First-principles data

According to PBEsol, cubic Pt7Li (space group Fm-3m, cubic) has a B_0 of 254 GPa.
According to PBEsol, GaAlBP3 (space group P3m1) has a B_0 of 99 GPa.
According to PBEsol, orthorhombic Ge2N2O (space group Cmc21, orthorhombic) (at the lattice parameters of Ti2N2O) has a B_0 of 82 GPa.
According to SevenNet-l3i5 (machine-learned potential), hexagonal ScN (space group P63mc, hexagonal) (at the lattice parameters of InN) has a B_0 of 95 GPa. In experiments on ScN (Fm-3m), the bulk modulus is 221 GPa (powder, synchrotron XRD in a diamond anvil cell to 53.9 GPa).
According to PBEsol, orthorhombic In3Ga2AlSb6 (space group C222, orthorhombic) has a B_0 of 46 GPa.
According to PBE, Pt2Y (space group Fd-3m) has a B_0 of 169 GPa.
According to PBEsol, cubic LiCaBi (space group F-43m, cubic) has a B_0 of 29 GPa.
At the PET-OMAD-S (machine-learned potential) level, tetragonal ordered ZnGe0.25Si0.75N2 (space group P-4, tetragonal) shows a B_0 of 195 GPa.